Simulation summary

SnHgCu2Se2S2 [Fmm2]
functional: r²SCAN
V/N: 23.0 Å3/atom

CuSe2Cl [P2_1/c], 2D sheet, 2-layer stack
functional: HSE06+D3(BJ)
calculated electronic band gap: 1.60 eV
experimental value: bulk CuSe2Cl (P21/c): band gap 1.45 eV

Sc3NiZn2 [Cmmm], (010) surface, 13.7 Å film
functional: r²SCAN
surface energy σ: 1.45 J/m²

CoFe6 [I4/mmm], (001)-oriented surface, 9.8 Å thick film
functional: BEEF-vdW
magnetization M: 2.52 μ_B/atom